| crystal | space group | case | functional | result | experiment |
|---|---|---|---|---|---|
| ordered CdSe₀.₂Te₀.₈ | R3m, #160 | -1.2% biaxial strain in the (0001) plane | PBEsol | calculated lowest direct bandgap 0.309 eV | unstrained CdSe0.2Te0.8 (alloy, F-43m): band gap 1.43 eV (photoluminescence) |
| zincblende CdTe | - | +1% biaxial strain in the (111) plane | PBE | lowest q = 0 optical phonon frequency ν_opt (minus sign if imaginary) 127.3 cm^-1 | - |
| Li4SrSe2I2 | P4/mmm | - | PBE+D3 | single-crystal elastic constant C13 16.41 GPa; single-crystal elastic constant C33 34.94 GPa; single-crystal elastic constant C44 8.40 GPa; ν (Hill average) 0.303; vL (polycrystal) 3.377 km/s; polycrystalline shear wave velocity 1.796 km/s | - |
| cubic CsPbBr3 | Pm-3m | at 3 GPa | PBEsol | lattice parameter a 5.656 Å; crystal density 5.322 g/cm3; mean nearest-neighbour (NN) spacing 3.062 Å; shortest bond length from Pb to its first coordination sphere 2.828 Å; distance from Pb to its farthest first-shell neighbor 2.828 Å; ΔV/V0 -10.23 % | CsPbBr3 (orthorhombic, Pnma) at ambient pressure: density 4.87 g/cm³ (300 K); CsPbBr3 (perovskite, Pm-3m) at ambient pressure: a = 5.874 Å (high-temperature form) |
| ordered In₀.₅Ga₀.₅N | Cm, #8 | +1.8% shear strain between [100] and [010] | MACE-MPA-0 (machine-learned potential) | elastic strain energy 0.777 meV atom⁻¹; shear stress τ 1.006 GPa | - |
| ThBiSe | P4/nmm, #129 | - | r2SCAN | lowest q = 0 optical phonon frequency ν_opt (minus sign if imaginary) 53.18 cm^-1 | - |
| In2GaAlS6 | P-6m2 | - | PBE | enthalpy of formation -0.60 eV/atom | - |
| ordered Mg₀.₅Cd₀.₂₅Zn₀.₂₅O | P3m1, #156 | - | PBEsol | harmonic mean of the directional hole effective masses 1.036 m_e; GH 34.83 GPa; Young's modulus (Voigt–Reuss–Hill average) 95.24 GPa; single-crystal elastic constant C11 166.0 GPa; single-crystal elastic constant C12 94.13 GPa | - |